Within PBEsol, ringwoodite (magnesium orthosilicate) is found to have an a of 8.098 Å, a crystal density of 3.519 g/cm3, a ⟨d$_{NN}$⟩ of 1.791 Å, a shortest Mg nearest-neighbour distance of 2.068 Å and a maximum distance from Mg to its first-shell neighbors of 2.068 Å. Experiment gives it a = 8.071 Å (ringwoodite) and a density of 3.563 g/cm³ (ringwoodite, anhydrous).

Within PBE, TmCoAs (P63/mmc) is found to have an a of 4.017 Å and a cell parameter along the c axis of 15.18 Å.

Within PBE+U, tetragonal Ni$_{4}$NbSrO$_{8}$ (P4/m) is found to have an a of 6.348 Å and a cell parameter along the c axis of 4.163 Å.

rhombohedral FeIrLi$_{2}$O$_{4}$ (R$\bar{3}$m) (under 3 GPa) was studied in PBE (remark: doubtful: the run may have ended in a false, metastable or unconverged electronic or spin state), where its a equals 2.996 Å, its cell parameter along the c axis equals 28.37 Å, its crystal density equals 7.364 g/cm3, its ⟨d$_{NN}$⟩ equals 2.064 Å, its shortest Fe nearest-neighbour distance equals 2.017 Å and its maximum distance from Fe to its first-shell neighbors equals 2.017 Å.

Within PBE, Cd2SeTe (R3m) (+2.4% biaxial strain in the (0001) plane) is found to have an a of 4.642 Å, a cell parameter along the c axis of 21.79 Å, a crystal density of 5.285 g/cm3, a ⟨d$_{NN}$⟩ of 2.750 Å, a shortest Cd nearest-neighbour distance of 2.684 Å and a maximum distance from Cd to its first-shell neighbors of 2.864 Å.

A two-dimensional structure of ReWS$_{3}$Se (uniaxial strain of +1.5% in the sheet plane, transverse to the shortest primitive vector) was studied in PBE, where its a equals 3.171 Å, its lattice constant b equals 5.641 Å, its ⟨d$_{NN}$⟩ equals 2.424 Å, its vertical height h between the lowest and highest atoms equals 3.420 Å, its shortest Se nearest-neighbour distance equals 2.521 Å and its maximum distance from Se to its first-shell neighbors equals 2.543 Å.

monoclinic Zn$_{2}$Mg$_{2}$STe$_{3}$ (Pm) (biaxial ε$_{∥}$ = +1.6%, (001) plane) was studied in PBEsol, where its a equals 7.480 Å, its lattice constant b equals 4.340 Å, its cell parameter along the c axis equals 7.449 Å, its crystal density equals 4.325 g/cm3, its ⟨d$_{NN}$⟩ equals 2.564 Å and its shortest Mg nearest-neighbour distance equals 2.490 Å.

Within PBEsol, orthorhombic NiPtGeSi (Pmn2$_{1}$) (uniaxial [010] strain of +1.5%) is found to have an a of 3.471 Å, a lattice constant b of 5.592 Å, a cell parameter along the c axis of 5.821 Å, a crystal density of 10.42 g/cm3, a ⟨d$_{NN}$⟩ of 2.398 Å and a shortest Ni nearest-neighbour distance of 2.360 Å.

Within r2SCAN+rVV10, tetragonal Ti$_{2}$CS$_{2}$ (I4/mmm) is found to have an a of 4.050 Å, a cell parameter along the c axis of 10.80 Å, a crystal density of 3.223 g/cm3 and a ⟨d$_{NN}$⟩ of 2.231 Å.

Within PBEsol, tetragonal ZrNbSi$_{2}$O$_{8}$ (I$\bar{4}$m2) (uniaxial [001] strain of +2.4%) is found to have an a of 6.545 Å, a cell parameter along the c axis of 6.060 Å, a crystal density of 4.712 g/cm3, a ⟨d$_{NN}$⟩ of 1.717 Å, a shortest Zr nearest-neighbour distance of 2.122 Å and a maximum distance from Zr to its first-shell neighbors of 2.275 Å.

Within r2SCAN, Ge3Si3N8 (Imm2) (+2% biaxial strain in the (001) plane) is found to have an a of 5.745 Å, a lattice constant b of 5.770 Å, a cell parameter along the c axis of 7.859 Å, a crystal density of 5.281 g/cm3, a ⟨d$_{NN}$⟩ of 1.863 Å and a shortest N nearest-neighbour distance of 1.804 Å.

orthorhombic CoIr$_{3}$ (Cmmm) (biaxial ε$_{∥}$ = +1.5%, (001) plane) was studied in PBEsol, where its a equals 5.387 Å, its lattice constant b equals 7.601 Å, its cell parameter along the c axis equals 2.656 Å, its crystal density equals 19.41 g/cm3, its ⟨d$_{NN}$⟩ equals 2.656 Å and its shortest Co nearest-neighbour distance equals 2.656 Å.

monoclinic ZrCu (Cm) (uniaxial [100] strain of +2.4%) was studied in PBEsol, where its a equals 6.583 Å, its lattice constant b equals 8.116 Å, its cell parameter along the c axis equals 5.234 Å, its crystal density equals 7.573 g/cm3, its ⟨d$_{NN}$⟩ equals 2.604 Å and its shortest Zr nearest-neighbour distance equals 2.660 Å. In the lab, unstrained ZrCu (amorphous) shows a density of 7.3 g/cm³ (melt-spun metallic glass ribbon).

Within PBE, alpha-lithium iodate is found to have an a of 5.521 Å, a cell parameter along the c axis of 5.279 Å, a crystal density of 4.333 g/cm3, a ⟨d$_{NN}$⟩ of 1.886 Å, a shortest I nearest-neighbour distance of 1.836 Å and a maximum distance from I to its first-shell neighbors of 1.836 Å. As measured, it has a = 5.478, c = 5.17 Å (diffraction) and a density of 4.5 g/cm³ (point group 6).

tetragonal BaLi$_{4}$N$_{2}$ (I4$_{1}$/amd) was studied in PBE, where its a equals 3.867 Å, its cell parameter along the c axis equals 28.37 Å, its crystal density equals 3.023 g/cm3 and its ⟨d$_{NN}$⟩ equals 2.111 Å.

Within r2SCAN, MoReS2Te2 (Imm2) (+2% biaxial strain in the (010) plane) is found to have an a of 7.155 Å, a lattice constant b of 7.213 Å, a cell parameter along the c axis of 10.53 Å, a crystal density of 7.348 g/cm3, a ⟨d$_{NN}$⟩ of 2.504 Å and a shortest Re nearest-neighbour distance of 2.342 Å.

tetragonal TaMnLiO$_{4}$ (P4$_{3}$22) was studied in PBE+U, where its a equals 6.257 Å and its cell parameter along the c axis equals 8.637 Å.

Within r2SCAN, CuAu-ordered Ga$_{0.5}$In$_{0.5}$P (under 1.5 GPa) is found to have an a of 3.977 Å, a cell parameter along the c axis of 5.685 Å, a crystal density of 4.553 g/cm3, a ⟨d$_{NN}$⟩ of 2.410 Å and an In-site bond length averaged over the 4 nearest neighbours of 2.517 Å.

Within PBE, monoclinic VP$_{2}$O$_{7}$ (P2$_{1}$) is found to have an a of 4.858 Å, a lattice constant b of 8.112 Å, a cell parameter along the c axis of 6.883 Å, a crystal density of 2.847 g/cm3, a ⟨d$_{NN}$⟩ of 1.573 Å and a β (conventional cell) of 104.7 °. Experimentally, VP2O7 (P21) has a = 4.772, b = 7.871, c = 6.862 Å (powder, diffraction, on the paper's own axes).

Within PBE+U, AgCr2ReO8 (I-4) is found to have an a of 5.018 Å and a cell parameter along the c axis of 11.95 Å.

monoclinic NbTaAl$_{2}$O$_{8}$ (Cm) (biaxial ε$_{∥}$ = -1%, (010) plane) was studied in PBE, where its a equals 12.14 Å, its lattice constant b equals 3.826 Å, its cell parameter along the c axis equals 6.458 Å, its crystal density equals 5.300 g/cm3, its ⟨d$_{NN}$⟩ equals 1.868 Å and its shortest O nearest-neighbour distance equals 1.796 Å.

Within PBEsol, orthorhombic NiPtCo$_{3}$Fe$_{5}$ (Amm2) (biaxial ε$_{∥}$ = -1%, (001) plane) is found to have an a of 3.516 Å, a lattice constant b of 3.588 Å, a cell parameter along the c axis of 17.86 Å, a crystal density of 10.46 g/cm3, a ⟨d$_{NN}$⟩ of 2.468 Å and a shortest Fe nearest-neighbour distance of 2.446 Å.

tetragonal PbTiBa$_{2}$O$_{6}$ (P4/mmm) (under 10 GPa) was studied in PBE, where its a equals 4.103 Å, its cell parameter along the c axis equals 8.158 Å, its crystal density equals 7.565 g/cm3, its ⟨d$_{NN}$⟩ equals 2.163 Å, its shortest Pb nearest-neighbour distance equals 2.052 Å and its maximum distance from Pb to its first-shell neighbors equals 2.173 Å.

tetragonal ScRuLa$_{2}$O$_{6}$ (P4/mmm) (under 3 GPa) was studied in PBEsol, where its a equals 3.947 Å, its cell parameter along the c axis equals 7.923 Å, its crystal density equals 6.995 g/cm3, its ⟨d$_{NN}$⟩ equals 2.129 Å and its Sc-site bond length averaged over the 6 nearest neighbours equals 1.984 Å.

Within r2SCAN, monoclinic Sn$_{4}$Au$_{2}$NiCo (P2/m) (biaxial ε$_{∥}$ = +2%, (100) plane) is found to have an a of 5.225 Å, a lattice constant b of 4.204 Å, a cell parameter along the c axis of 7.261 Å, a crystal density of 10.27 g/cm3, a ⟨d$_{NN}$⟩ of 2.625 Å and a shortest Au nearest-neighbour distance of 2.613 Å.

tetragonal ZnSnO$_{2}$ (P4/nmm) was studied in rev-vdW-DF2, where its a equals 3.942 Å, its cell parameter along the c axis equals 8.797 Å, its crystal density equals 5.250 g/cm3 and its ⟨d$_{NN}$⟩ equals 2.141 Å.

Within PBE+D3(BJ), rhombohedral VBiC$_{2}$ (R3m) is found to have an a of 3.350 Å, a cell parameter along the c axis of 20.34 Å, a crystal density of 7.154 g/cm3 and a ⟨d$_{NN}$⟩ of 2.016 Å.

cubic ordered Zr$_{0.5}$Ti$_{0.5}$ (Pm$\bar{3}$m) was studied in PBE, where its a equals 3.419 Å, its crystal density equals 5.779 g/cm3, its ⟨d$_{NN}$⟩ equals 2.961 Å, its shortest Ti nearest-neighbour distance equals 2.961 Å and its maximum distance from Ti to its first-shell neighbors equals 2.961 Å.

trigonal TaSnTiS$_{6}$ (P3m1) (biaxial ε$_{∥}$ = +1%, (0001) plane) was studied in r2SCAN+D3(BJ), where its a equals 3.517 Å, its cell parameter along the c axis equals 17.44 Å, its crystal density equals 4.800 g/cm3, its ⟨d$_{NN}$⟩ equals 2.490 Å, its shortest S nearest-neighbour distance equals 2.443 Å and its maximum distance from S to its first-shell neighbors equals 2.533 Å.

ThTi2O6 (C2/m) (+3% uniaxial strain along [001]) was studied in r2SCAN, where its a equals 9.890 Å, its lattice constant b equals 3.791 Å, its cell parameter along the c axis equals 7.261 Å, its crystal density equals 5.968 g/cm3, its ⟨d$_{NN}$⟩ equals 1.943 Å and its shortest Th nearest-neighbour distance equals 2.319 Å. In experiments on ThTi2O6 (C2/m), a = 9.822, b = 3.824, c = 7.036 Å (on the paper's own axes). In experiments on unstrained ThTi2O6 (β, brannerite, C2/m), the density is 6.08 g/cm³ (single crystal, from lattice constants, X-ray).

Within r2SCAN, W2MoO9 (Cmmm) (-1.5% biaxial strain in the (001) plane) is found to have an a of 7.293 Å, a lattice constant b of 12.61 Å, a cell parameter along the c axis of 3.811 Å, a crystal density of 5.759 g/cm3, a ⟨d$_{NN}$⟩ of 1.887 Å and a shortest O nearest-neighbour distance of 1.877 Å.

Within PBE, hexagonal MoNbN$_{2}$ (P6$_{3}$/mmc) (biaxial ε$_{∥}$ = -1.5%, (0001) plane) is found to have an a of 2.845 Å, a cell parameter along the c axis of 11.65 Å, a crystal density of 8.817 g/cm3, a ⟨d$_{NN}$⟩ of 2.166 Å, a shortest N nearest-neighbour distance of 2.136 Å and a maximum distance from N to its first-shell neighbors of 2.257 Å.